HSE run on SrCaMnSe3 (Cmcm) finished: high-frequency dielectric constant = 5.26, refractive index = 2.29, double refraction = 0.076, reflectance in the transparent region below the gap = 0.154, electronic polarisability = 21.9 Å³ per formula unit
r²SCAN run on Lu2MoO6 (C2/c) finished: high-frequency dielectric constant = 4.58, ionic contribution to the dielectric constant = 13.4, refractive index = 2.14, double refraction = 0.087, reflectance in the transparent region below the gap = 0.132, electronic polarisability = 14.2 Å³ per formula unit
HSE run on Sr4Mn3O8Cl2 (I4/mmm) finished: high-frequency dielectric constant = 4.70, refractive index = 2.17, double refraction = 0.081, reflectance in the transparent region below the gap = 0.136, electronic polarisability = 31.8 Å³ per formula unit
r²SCAN run on ZnTiTeO6 (P-31c) finished: high-frequency dielectric constant = 4.71, ionic contribution to the dielectric constant = 17.4, refractive index = 2.17, double refraction = 0.324, reflectance in the transparent region below the gap = 0.136, electronic polarisability = 13.2 Å³ per formula unit
PBEsol+U run on MgFe2O5 (Cmcm) finished: high-frequency dielectric constant = 12.5, ionic contribution to the dielectric constant = 17.8, refractive index = 3.54, double refraction = 0.337, reflectance in the transparent region below the gap = 0.313, electronic polarisability = 16.6 Å³ per formula unit
HSE run on Ag2CuZnF6 (P2_1/c) finished: high-frequency dielectric constant = 2.71, refractive index = 1.65, double refraction = 0.033, reflectance in the transparent region below the gap = 0.060, electronic polarisability = 10.8 Å³ per formula unit
HSE run on Sr2ScO3Cl (P4/nmm) finished: high-frequency dielectric constant = 3.43, refractive index = 1.85, double refraction = 0.002, reflectance in the transparent region below the gap = 0.089, electronic polarisability = 12.5 Å³ per formula unit
HSE run on MnAl2Se2S2 (C2) finished: high-frequency dielectric constant = 4.89, refractive index = 2.21, double refraction = 0.019, reflectance in the transparent region below the gap = 0.142, electronic polarisability = 22.1 Å³ per formula unit
HSE run on TeO2 (C2) finished: high-frequency dielectric constant = 4.26, refractive index = 2.07, double refraction = 0.356, reflectance in the transparent region below the gap = 0.121, electronic polarisability = 5.94 Å³ per formula unit; vs lab value: TeO2 (P41212): refractive index 2.26 (at 633 nm); TeO2 (alpha, tetragonal paratellurite, P41212): electronic permittivity 5.38 (single crystal, along c, 300 K, FT-IR reflectance); TeO2 (tellurite, Pbca): size of the birefringence 0.35 (single crystal, at 671 nm)
r2SCAN+U and HSE06 run on MnFeO(BO3) (Pnma) finished: high-frequency dielectric constant = 4.43, ionic contribution to the dielectric constant = 10.8, refractive index = 2.10, double refraction = 0.051, reflectance in the transparent region below the gap = 0.127, electronic polarisability = 9.07 Å³ per formula unit
r²SCAN run on Engel's salt (KMgH9C2O10) (remark: has imaginary modes) finished: high-frequency dielectric constant = 2.29, refractive index = 1.51, double refraction = 0.126, reflectance in the transparent region below the gap = 0.042, electronic polarisability = 14.9 Å³ per formula unit, highest LO frequency of the IR-active modes = 3573 cm-1; vs lab value: refractive index 1.542 (triclinic, at 589 nm, greatest principal value)
r2SCAN and HSE06 run on Gd(IO3)3 (P21/c) finished: high-frequency dielectric constant = 3.49, ionic contribution to the dielectric constant = 5.49, refractive index = 1.87, double refraction = 0.075, reflectance in the transparent region below the gap = 0.092, electronic polarisability = 22.1 Å³ per formula unit
HSE run on BiMg2FeO6 (R3) finished: high-frequency dielectric constant = 4.77, refractive index = 2.18, double refraction = 0.003, reflectance in the transparent region below the gap = 0.138, electronic polarisability = 14.8 Å³ per formula unit
HSE run on NiTa2F12 (P-1) finished: high-frequency dielectric constant = 2.28, refractive index = 1.51, double refraction = 0.008, reflectance in the transparent region below the gap = 0.041, electronic polarisability = 13.8 Å³ per formula unit
HSE run on SrVO(PO4) (C2/c) finished: high-frequency dielectric constant = 3.73, refractive index = 1.93, double refraction = 0.487, reflectance in the transparent region below the gap = 0.101, electronic polarisability = 11.1 Å³ per formula unit
r2SCAN+U and HSE06 run on NiIn2GeO6 (R3) finished: high-frequency dielectric constant = 4.17, ionic contribution to the dielectric constant = 7.86, refractive index = 2.04, double refraction = 0.051, reflectance in the transparent region below the gap = 0.117, electronic polarisability = 13.5 Å³ per formula unit